Computed values

Within DFT-PBE, tetragonal CsLiTa₂O₆ (P4/mmm, no. 123) is found to have a volume of 13.3 Å³/atom.

Within DFT-PBE, cubic SiSn (Fm-3m, no. 225) (-0.75% (001) biaxial strain) is found to have a density of states within about 0.2 eV of the Fermi level of 0.537 states/eV per atom, a mean Fermi velocity of 12.65 10⁵ m/s, an energy relative to the unstrained cell of 1.637 meV/atom and a mean in-plane stress, positive in tension of -1.534 GPa.

Within DFT-r2SCAN, SnZrSe4 (I-4) (on the lattice of SnGeSe4) is found to have a mean distance to the nearest neighbour of 2.537 Å and a mean distance from the Zr site to its 4 nearest neighbours of 2.543 Å.

orthorhombic Pb₄C₃Ge (Amm2, no. 38) was studied in PET-OMAD-S (machine-learned potential), where its formation energy equals 1.31 eV/atom.

tetragonal Mg₂CoAg (P4/mmm, no. 123) was studied in PET-OMat-S (machine-learned potential), where its volume equals 16.1 Å³/atom.

Within DFT-PBEsol, monoclinic ScAl₃O₆ (Cm, no. 8) (keeping the ScGa₃O₆ lattice) (remark: doubtful: this method may have relaxed the cell to another structure than the given one) is found to have a hole mass (harmonic mean over directions) of 1.075 m_e.

Within WC, cubic MgAuF₃ (Pm-3m, no. 221) is found to have a bulk modulus of 93 GPa.

Within rev-vdW-DF2, monoclinic WMoO₄ (Cm, no. 8) is found to have a computed band gap of 0.75 eV.

Within WC, monoclinic HfZrO₄ (HZO) (Pc, no. 7) is found to have a computed band gap of 3.94 eV.

tetragonal CaHfAu₂Sn₄ (P4/mmm, no. 123) was studied in PET-OMAD-S (machine-learned potential), where its volume equals 21.6 Å³/atom.

tetragonal SnSi₄Ge₅ (I-4, no. 82) was studied in AM05 (remark: doubtful), where its mean electron effective mass equals 0.27 m_e.

PbCdSeTe (Pmm2) was studied in DFT-PBE, where its formation energy equals -0.39 eV/atom.

Within HSE06@PBE, a 2D slab of Ge₄NF₄Cl (remark: doubtful) is found to have an electron affinity of 1.90 eV.

Within DFT-r2SCAN, monoclinic Zn₂Ge₂AsP₃ (C2, no. 5) (3 GPa) is found to have a computed smallest direct gap of 1.494 eV.

Within DFT-PBEsol, rhombohedral NaMn₃Fe₂O₈ (R3m, no. 160) (3 GPa) is found to have a density of states within about 0.4 eV of the Fermi level of 0.537 states/eV per atom, a spin polarisation near the Fermi level of -95.09 % and a largest spin moment on one atom of 3.403 μB.

β-cuprous chloride (uniaxially strained by -0.8% along [1-100]) was studied in GFN1-xTB (tight binding), where its computed smallest direct gap equals 1.784 eV. In experiments on unstrained CuCl (F-43m), the band gap is 3.4 eV (direct).

B2 InY (Pm-3m) was studied in DFT (LDA), where its volume equals 24.5 Å³/atom. Experiment gives it a volume of 27.65 Å³/atom (diffraction).

tetragonal MgIn (P4/mmm, no. 123) (+2% (110) biaxial strain) was studied in AM05, where its volume equals 23.4 Å³/atom. As measured, unstrained MgIn (P4/mmm) has a volume of 23.03 Å³/atom (diffraction).

Within DFT (LDA), TiAl (P4/nmm) is found to have a density of states within about 0.2 eV of the Fermi level of 0.984 states/eV per atom and a mean Fermi velocity of 2.884 10⁵ m/s.

Within DFT-PBEsol, hexagonal Ti₂V₂AlN₃ (P6₃mc, no. 186) (12 GPa) is found to have a computed band gap of 0.00 eV.

hexagonal SnSSe (P6₃mc, no. 186) (+1.5% (0001) biaxial strain) was studied in PBE0@PBE, where its computed smallest direct gap equals 2.286 eV.

Within SCAN, La4PbSb2 (I-42d) (+1.6% biaxial strain in the (001) plane) is found to have a computed band gap of 0.00 eV.

Within PW91, rhombohedral PbHgSeTe (R3m, no. 160) is found to have a density of states within about 0.2 eV of the Fermi level of 0.256 states/eV per atom and a mean Fermi velocity of 5.698 10⁵ m/s.

Within DFT-PBE, ScGaO3 (R32) (+1% biaxial strain in the (0001) plane) is found to have a lattice constant a of 5.263 Å, a lattice constant c of 13.99 Å, a density of 4.829 g/cm³, a mean distance to the nearest neighbour of 2.027 Å, a shortest distance from Sc to its first shell of neighbours of 2.054 Å and a longest distance from Sc to its first shell of neighbours of 2.233 Å.

zinc blende gallium(III) arsenide (F-43m, no. 216) (+1% (110) biaxial strain) was studied in DFT-PBEsol, where its computed band gap equals 0.24 eV. In experiments on unstrained GaAs (F-43m), the band gap is 1.4 eV (300 K).

Within PET-OMAD-S (machine-learned potential), tetragonal SnNb₂CGe₂ (I-4m2, no. 119) is found to have a shear modulus (Hill average) of 20.03 GPa, a Young's modulus (Hill average) of 54.99 GPa, an elastic constant C11 of 95.77 GPa, an elastic constant C12 of 46.29 GPa, an elastic constant C13 of 96.74 GPa and an elastic constant C33 of 156.4 GPa.

Within DFT-r2SCAN, orthorhombic HfZrTiN₃ (Imm2, no. 44) is found to have a density of states within about 0.2 eV of the Fermi level of 0.369 states/eV per atom.

Within DFT-PBEsol, trigonal WMoN₂ (P-3m1, no. 164) (+2% (0001) biaxial strain) is found to have a strain normal to the (0001) plane of -1.221 %.

orthorhombic YCuTi₂O₆ (Pmn2₁, no. 31) was studied in DFT-PBEsol, where its volume equals 10.9 Å³/atom.

Within rVV10, trigonal CuGaSSe (P3m1, no. 156) (+1% (11-20) biaxial strain) is found to have a density of states within about 0.2 eV of the Fermi level of 0.299 states/eV per atom and a mean Fermi velocity of 2.440 10⁵ m/s.

Within DFT-PBEsol, rhombohedral Pb₂SnTiO₆ (R3m, no. 160) is found to have a formation energy of -1.91 eV/atom.

orthorhombic HInO₂ (Pmn2₁, no. 31) (10 GPa) was studied in MACE-MPA-0 (machine-learned potential), where its volume equals 9.7 Å³/atom. When HInO2 (Pmn21) at ambient pressure is measured, the volume is 9.80 Å³/atom (diffraction).